barium manganese aluminum oxide (Ba$_2$MnAl$_2$O$_6$) (R$\bar{3}$m, #166)
functional: SevenNet-l3i5 (machine-learned potential)
atomic volume: 16.0 Å³ per atom

C$_6$H$_3$F$_3$ (C2/c, #15), at p = 1.5 GPa
functional: rVV10
atomic volume: 9.7 Å³ per atom
measured: C6H3F3 (C2/c) at ambient pressure: volume = 11.65 Å³/atom (233 K, diffraction)

CoPtNi3Al3 (Amm2), +0.5% biaxial strain in the (010) plane
functional: HSE06
atomic volume: 12.0 Å³ per atom

ScPt$_6$Ga intermetallic (P4/mmm, #123)
functional: HSE06
atomic volume: 15.3 Å³ per atom

GaAl3SbAs3 (P3m1), -1.2% biaxial strain in the (0001) plane
functional: GFN1-xTB (tight binding)
atomic volume: 22.8 Å³ per atom

ordered Si$_{0.5}$Sn$_{0.5}$ (Fm$\bar{3}$m, #225)
functional: PBEsol
atomic volume: 21.7 Å³ per atom

Sc3IrRhSn (I4/mmm)
functional: PET-MAD-S 1.6 (machine-learned potential)
atomic volume: 18.7 Å³ per atom

cadmium mercury magnesium selenide (CdHg$_3$MgSe$_5$) (R3m, #160), at p = 1.5 GPa
functional: r2SCAN
atomic volume: 28.0 Å³ per atom